* Sc4Sb2O (I4/mmm): r2SCAN meta-GGA interband contribution to ε2 at 0.5 eV 55, interband contribution to ε2 at 0.75 eV 41, interband contribution to ε2 at 1 eV 19, interband contribution to ε2 at 1.25 eV 15, interband contribution to ε2 at 1.5 eV 12, interband contribution to ε2 at 2 eV 6.8
* Nb₅VSb₂ (P-4m2): r2SCAN meta-GGA Nb–V nearest-neighbor distance 2.60 Å, first-neighbor distance r(Nb–Nb) 2.62 Å, Nb–Sb nearest-neighbor distance 2.89 Å
* NiGa₂Cl₈ (C2/c): r²SCAN+U+rVV10 n(Ni 3d) per atom summed over filled states 8.3, DOS-weighted average of E − E_VBM over occupied Ni 3d states -3.02 eV, n(Ga 4s) per atom summed over filled states 0.9, DOS-weighted average of E − E_VBM over occupied Ga 4s states -7.77 eV, n(Ga 4p) per atom summed over filled states 1.5, n(Cl 3p) per atom summed over filled states 5.4
* SrUO4 (Pbcm): r2SCAN meta-GGA mean Sr Bader volume 17.0 Å3, mean U Bader volume 14.4 Å3, mean O Bader volume 14.6 Å3
* Rb₂ZrBr₂Cl₄ (I4/mmm): HSE06 hybrid DFT calculated bandgap energy 4.25 eV [measured: Rb2ZrBr2Cl4 (alloy, Fm-3m): optical gap 3.78 eV (optical band gap)]
* Na₃Ga₃VO₈ (C2/m): HSE06 hybrid DFT calculated direct gap Eg^dir 2.97 eV
* NdIrSi (P2₁3): r2SCAN meta-GGA real relative permittivity (n² − k²) at 633 nm 2.7, ε″(633 nm) 23
* Tb8CrTe13Cl (Cmc21): r²SCAN+rVV10 mean Tb Bader volume 17.9 Å3, mean Cr Bader volume 12.1 Å3, mean Te Bader volume 36.5 Å3, mean Cl Bader volume 23.1 Å3
* Sc₃Te₄ (Pbam): r²SCAN+rVV10 ΔHf -1.46 eV/atom
* Y₂Rh₂Zn (Immm): r2SCAN meta-GGA ΔHf -0.82 eV/atom
* YbSbO3 (R-3): r2SCAN meta-GGA electron DOS effective mass 37 m_0, conduction band effective density of states Nc at 300 K 5.7e+21 cm⁻³, energy difference from the first conduction band to the next with the same spin 3.05 eV, valence-band hole effective mass 2.8 m_0, mh* (DOS) 9.4 m_0, effective density of states in the valence band at 300 K 7.2e+20 cm⁻³
* La₂MnCuAs₂O₂ (P-4m2): r2SCAN meta-GGA net magnetization 0.31 T, spin polarization ratio at the Fermi level 100 %
* Ag₉Au₂Sb (P4/mmm): r2SCAN meta-GGA Fermi-level DOS projected onto Ag 4d orbitals (per eV per Ag atom) 0.047, Fermi-level DOS projected onto Au 5d orbitals (per eV per Au atom) 0.075, Fermi-level DOS projected onto Sb 5s orbitals (per eV per Sb atom) 0.047, Fermi-level DOS projected onto Sb 5p orbitals (per eV per Sb atom) 0.61
* Li₂NpO₄ (Pnma): r²SCAN+U mean Li Bader volume 3.1 Å3, mean Np Bader volume 14.1 Å3, mean O Bader volume 14.9 Å3
* Li₂AcRhH₈ (P-3m1): r2SCAN meta-GGA n(Ac 6d) per atom summed over filled states 1.8, DOS-weighted average of E − E_VBM over occupied Ac 6d states -1.89 eV, n(Ac 5f) per atom summed over filled states 0.4, DOS-weighted average of E − E_VBM over occupied Ac 5f states -1.42 eV, n(Rh 4d) per atom summed over filled states 8.3, DOS-weighted average of E − E_VBM over occupied Rh 4d states -1.99 eV
* GdCoC₂ (Amm2): r2SCAN meta-GGA second-order elastic constant C11 226 GPa, second-order elastic constant C12 83.2 GPa, second-order elastic constant C13 100 GPa, second-order elastic constant C22 385 GPa, second-order elastic constant C23 163 GPa, second-order elastic constant C33 321 GPa
* RhF6 (Pnma): r²SCAN+rVV10 shifted to the HSE06 gap direct absorption onset at α = 1 μm⁻¹ 2.83 eV, calculated onset–gap separation (E_onset − E_gap) 0.03 eV, direct absorption onset at α = 10 μm⁻¹ 2.91 eV, coefficient of direct absorption for 589 nm light 0.00 per μm, ideal solar cell efficiency η (thickness L = 0.5 μm, direct absorption) 6.4 %
* SrPdRhO6 (P312): r2SCAN meta-GGA Rh–O nearest-neighbor distance 1.93 Å, Pd–O nearest-neighbor distance 1.98 Å, Sr–O nearest-neighbor distance 2.51 Å
* C₂₄H₂₈N₂ (P-1): r²SCAN+rVV10 second-order elastic constant C45 -1.9 GPa, second-order elastic constant C46 -0.3 GPa, second-order elastic constant C56 0.6 GPa
* Cs₄Zr₆BBr₁₇ (P-42₁m): HSE06 hybrid DFT calculated direct gap Eg^dir 1.69 eV, calculated band gap with SOC 1.63 eV
* C₆H₁₈AsCl₂NSi₂ (P-1): r²SCAN+rVV10 n(Cl 3p) per atom summed over filled states 5.3, DOS-weighted average of E − E_VBM over occupied Cl 3p states -2.20 eV
* Au₈In₂Bi (P-1): r2SCAN meta-GGA mean Bader effective charge QB of Au -0.30 e, mean Bader effective charge QB of In 0.88 e, mean Bader effective charge QB of Bi 0.67 e
* Na₃LiNiSeO₆ (C2): r²SCAN+U mean Na Bader volume 7.6 Å3, mean Li Bader volume 3.0 Å3, mean Ni Bader volume 9.2 Å3, mean Se Bader volume 6.6 Å3, mean O Bader volume 13.2 Å3
* YAg(SO₄)₂ (P2₁/m): r2SCAN meta-GGA average volume per atom 13.3 Å3/atom